Calculated properties

| Crystal | Symmetry | Case | Method | Remark | Result | lab value |
|---|---|---|---|---|---|---|
| trigonal CoAu₂Sn₂ | P3m1, #156 | - | DFT-PBEsol | - | C33 125.0 GPa; C44 39.85 GPa; ν (Hill average) 0.395; polycrystalline longitudinal sound velocity 3.507 km/s; shear sound speed (polycrystalline) 1.460 km/s; Debye temperature from elastic wave velocities 184.3 K | - |
| monoclinic TaPtS₄ | P2/m, #10 | - | r²SCAN+D3(BJ) | - | mean distance d_avg of the 3 nearest atoms from the S site 2.441 Å | - |
| ordered PbSe₀.₅Te₀.₅ | - | ultrathin sheet | HSE12 | - | calculated lowest direct band-gap energy E_dir 1.527 eV | - |
| Ge3Sn2SeTe4 | Imm2 | +3% biaxial strain in the (001) plane | TPSS | doubtful: the gap is so narrow that the bands may be crossed or inverted | calculated band-gap energy 0.1 eV | - |
| trigonal SrNiPdSi | P3̄m1, #164 | - | DFT-r2SCAN | - | average volume per atom 20 Å³ per atom | - |
| double perovskite NaLa₂TaO₆ | - | [010]–[001] shear strain: +3% | DFT-HSE06 | - | mean distance to the closest neighbouring atom 2.096 Å; minimum distance from O to its nearest neighbors 1.973 Å; longest O–neighbour distance in the first coordination sphere 2.001 Å | - |
| cubic cobalt monosilicide | P2₁3, #198 | in the unit cell of VSi | DFT-r2SCAN | - | polycrystalline longitudinal sound velocity 3.741 km/s; shear sound speed (polycrystalline) 3.047 km/s; Debye temperature from elastic wave velocities 407.1 K | unstrained CoSi (P213): Debye temperature 510 K (calorimetric) |
| monoclinic OsRuRh₈ | P2/m, #10 | -3% biaxial strain in (100), no Poisson relaxation | DFT-HSE06 | - | calculated band-gap energy 0.0 eV | - |
| tetragonal Rb₂SnBrI₃ | I4mm, #107 | - | DFT-r2SCAN | - | m_e* 0.17 m_e | - |
| triclinic C₂₀H₁₇ClN₂O₄ | P1, #1 | - | PET-OMat-S+D3(BJ) (machine-learned potential) | - | average volume per atom 10 Å³ per atom | volume 10.29 Å³/atom (296 K, diffraction) |
| monoclinic InAl₂P₃ | C2/m, #12 | at a pressure of 1 GPa | TM | doubtful | hole eff. mass (directional harmonic avg.) 0.370 m_e | - |
| rhombohedral Pb₂BiI | R3̄m, #166 | - | DFT-PBEsol | - | G_VRH 17.71 GPa; Young's modulus (Voigt–Reuss–Hill average) 45.37 GPa; C11 60.31 GPa; C12 21.24 GPa; C13 26.44 GPa; C33 44.08 GPa | - |
| Pt2NiAl4 | R-3m | - | DFT-r2SCAN | - | average volume per atom 15 Å³ per atom | - |
| monoclinic ordered Sr₃As₁.₅P₀.₅ | Cm, #8 | - | r²SCAN0 | - | calculated band-gap energy 1.9 eV | - |
| rhombohedral oxygen | R3̄m, #166 | at a pressure of 1.5 GPa | LC-ωPBE | - | E_onset (α = 10 μm⁻¹) 14.49 eV; optical reflectivity at a wavelength of 589 nm 1.653 %; refractive index n (λ = 589 nm) 1.295; optical extinction coefficient at a wavelength of 589 nm 0.000; refractive index n (λ = 193 nm) 1.321; optical extinction coefficient at a wavelength of 193 nm 0.000 | O2 (solid) at ambient pressure: refractive index 1.25 (4 K) |
| cubic PbTi₂SnO₆ | Fm3̄m, #225 | at a pressure of 2 GPa | SevenNet-l3i5 (machine-learned potential) | - | average volume per atom 12 Å³ per atom | - |